Calculated properties

Task: estimate the DFT-PBEsol result for InGa3Al2P6 [R3, #146].
Answer: cell volume per atom 21.0 Å³/atom

Q: What does DFT-PBE give for GeSi2N4 [Cc, #9] ([010] axis strained uniaxially by +1%)?
A: The strain energy per atom is 1.065 meV/atom and the σ (uniaxial, tension positive) is 3.449 GPa.

Q: What does PET-OMat-S+D3(BJ) (machine-learned potential) give for InSb [F-43m, #216] (lattice parameters set to GaSb values)?
A: The Voigt–Reuss–Hill shear modulus is 6.12 GPa, the VRH-averaged elastic modulus E is 18.01 GPa, the C11 is 106.7 GPa, the C12 is 103.0 GPa, the C44 is 12.92 GPa and the Voigt-Reuss-Hill Poisson ratio ν_VRH is 0.471.
Experiment gives unstrained InSb (F-43m) a shear modulus of 22.1 GPa (isotropic average of measured elastic constants) and a C44 of 30 GPa (single crystal). Experiment gives unstrained InSb (ZnS type, F-43m) a C11 of 67.2 GPa (single crystal, adiabatic). Experiment gives unstrained InSb (sphalerite, F-43m) a Poisson's ratio of 0.27. Experiment gives unstrained InSb (zincblende, F-43m) a Young's modulus of 61.9 GPa (isotropic polycrystal average) and a C12 of 36.7 GPa (298 K).

Task: estimate the SevenNet-l3i5 (machine-learned potential) result for Ga5P4As [Imm2, #44].
Answer: bulk modulus 70 GPa

Task: estimate the DFT (r2SCAN) result for In3AlB2N6 [Cm, #8] (pressure: 5 GPa).
Answer: cell volume per atom 10.8 Å³/atom

Task: estimate the DFT-PBEsol result for Ga2AlN3 [Cm] (+1.5% biaxial strain in the (001) plane, other dimensions held).
Answer: direction-averaged hole mass mh (harmonic mean) 0.494 m_e, strain energy per atom 6.666 meV/atom and direction-averaged in-plane stress σip (positive for tension) 6.423 GPa

Q: What does PET-MAD-S 1.6+D3(BJ) (machine-learned potential) give for GeSnS3Se [P3m1, #156] (under biaxial strain of -1.5% in the (0001) plane)?
A: The strain energy per atom is 5.229 meV/atom and the direction-averaged in-plane stress σip (positive for tension) is -2.613 GPa.

Q: What does GFN1-xTB (tight binding) give for SnSi7C8 [P3m1, #156]?
A: The electron effective mass is 0.74 m_e.

Task: estimate the DFT-PBEsol result for CSiO4 [Imm2, #44].
Answer: formation energy per atom -1.78 eV/atom

Task: estimate the DFT-PBE result for RbAu3Se2 [P-3m1, #164] ([0001] axis strained uniaxially by +0.75%).
Answer: cell volume per atom 32.2 Å³/atom
Experimentally, unstrained RbAu3Se2 (P-3m1) has a volume of 28.17 Å³/atom (diffraction).

Task: estimate the BLYP result for RhCo4Ni [P3m1, #156] ([1-100] axis strained uniaxially by +1.5%).
Answer: mean density of states in a window of roughly ±0.2 eV centred on EF 1.230 states/eV per atom, near-EF spin polarization -49.13 % and largest local spin magnetic moment μ_spin 1.705 μ_B

Task: estimate the DFT-PBEsol result for Ge3Si [R3m, #160] (under biaxial strain of -1.5% in the (0001) plane).
Answer: cell volume per atom 21.5 Å³/atom

Q: What does PET-OMat-S (machine-learned potential) give for LaMnCo [Imma, #74] (remark: without LO-TO splitting)?
A: The highest-frequency Γ mode without LO–TO splitting is 188 cm⁻¹.

Q: What does DFT-PBEsol give for LaSc2N3 [P-3m1, #164] (lattice parameters set to YSc2N3 values)?
A: The calculated VBM–CBM gap is 0.00 eV.

Q: What does PET-OMat-S (machine-learned potential) give for Co2NiAg [P3m1, #156] (under uniaxial strain of +1% in the [0001] direction, other dimensions fixed)?
A: The strain energy per atom is 0.983 meV/atom and the σ (uniaxial, tension positive) is 2.449 GPa.

Task: estimate the hybrid DFT (HSE06) result for an isolated sheet of SnGeSe2 (both in-plane lattice constants changed by +2.4%).
Answer: calculated VBM–CBM gap 1.79 eV

Task: estimate the DFT-PBE result for beta-quartz GeO2 [P6222, #180] (remark: doubtful).
Answer: mean nearest-neighbour distance 1.752 Å and mean Ge-site bond distance (CN = 4) 1.752 Å

Task: estimate the MACE-MPA-0 (machine-learned potential) result for NaLiTa2O6 [R32, #155].
Answer: lowest Γ-point phonon frequency excluding acoustic modes (imaginary reported as negative) -144.8 cm⁻¹

Q: What does rSCAN give for LuGaAl2O6 [Cm, #8] (remark: doubtful)?
A: The direction-averaged hole mass mh (harmonic mean) is 3.315 m_e.

Q: What does DFT (r2SCAN) give for Al4NPAs2 [R3m]?
A: The crystallographic density Dx is 3.317 g/cc, the mean nearest-neighbour distance is 2.226 Å, the a-axis length is 3.763 Å, the lattice constant c is 37.09 Å and the mean first-shell distance ⟨R⟩ for the Al site is 2.308 Å.

Task: estimate the PBE+D3(BJ) result for NbSeTe [P3m1, #156] (under biaxial strain of -3.6% in the (0001) plane).
Answer: cell volume per atom 22.0 Å³/atom

Q: What does PBEsol0 give for zincblende GaP [F-43m, #216] (under biaxial strain of +1% in the (110) plane)?
A: The calculated lowest direct band-gap energy E_dir is 3.134 eV.
Measurements on unstrained GaP (F-43m) find a smallest direct gap of 2.74 eV (approximate).

Q: What does DFT-PBEsol give for D03 Fe3Ga [Fm-3m]?
A: The lowest Γ-point phonon frequency excluding acoustic modes (imaginary reported as negative) is 212.3 cm⁻¹.

Task: estimate the DFT (r2SCAN) result for RbBiV2O7 [Pmc21, #26].
Answer: largest local spin magnetic moment μ_spin 0.000 μ_B

Task: estimate the DFT-PBE result for HfMoP2 [Imm2].
Answer: a-axis length 3.261 Å, lattice parameter b 3.423 Å, lattice constant c 11.58 Å, crystallographic density Dx 8.647 g/cc, mean nearest-neighbour distance 2.507 Å and minimum distance from Hf to its nearest neighbors 2.587 Å

Q: What does DFT-PBEsol give for InGaP2 [P3m1]?
A: The Voigt–Reuss–Hill shear modulus is 39.23 GPa, the VRH-averaged elastic modulus E is 99.84 GPa, the C11 is 127.0 GPa, the C12 is 48.63 GPa and the C13 is 37.38 GPa.

Task: estimate the DFT-PBEsol result for CuAu-ordered InGaSb2 ([100] axis strained uniaxially by -1.2%).
Answer: calculated VBM–CBM gap 0.00 eV
Experimentally, unstrained Ga0.5In0.5Sb (alloy, F-43m) has a band gap of 0.34 eV.

Q: What does DFT (LDA) give for SnSi3C2Ge2 [Pm] (+1.2% shear strain between [001] and [010]) (remark: doubtful: the k-mesh, or the interpolation on it, may be too coarse)?
A: The mean density of states in a window of roughly ±0.2 eV centred on EF is 0.229 states/eV per atom.

Q: What does rev-vdW-DF2 give for Cu2CdPbO4 [P4mm, #99]?
A: The a-axis length is 3.901 Å, the lattice constant c is 7.698 Å, the crystallographic density Dx is 7.239 g/cc and the mean nearest-neighbour distance is 2.053 Å.

Task: estimate the PBE+D3(BJ) result for Bi6Te5Se [P3m1, #156] (under biaxial strain of -1% in the (0001) plane).
Answer: cell volume per atom 32.6 Å³/atom

Q: What does WC give for Zn4VN4 [P-43m, #215] (pressure: 10 GPa)?
A: The mean density of states in a window of roughly ±0.2 eV centred on EF is 0.352 states/eV per atom, the near-EF spin polarization is 69.08 % and the largest local spin magnetic moment μ_spin is 0.783 μ_B.

Q: What does SevenNet-l3i5+D3(BJ) (machine-learned potential) give for YAl3O6 [R3, #146] (remark: without LO-TO splitting)?
A: The highest-frequency Γ mode without LO–TO splitting is 753 cm⁻¹.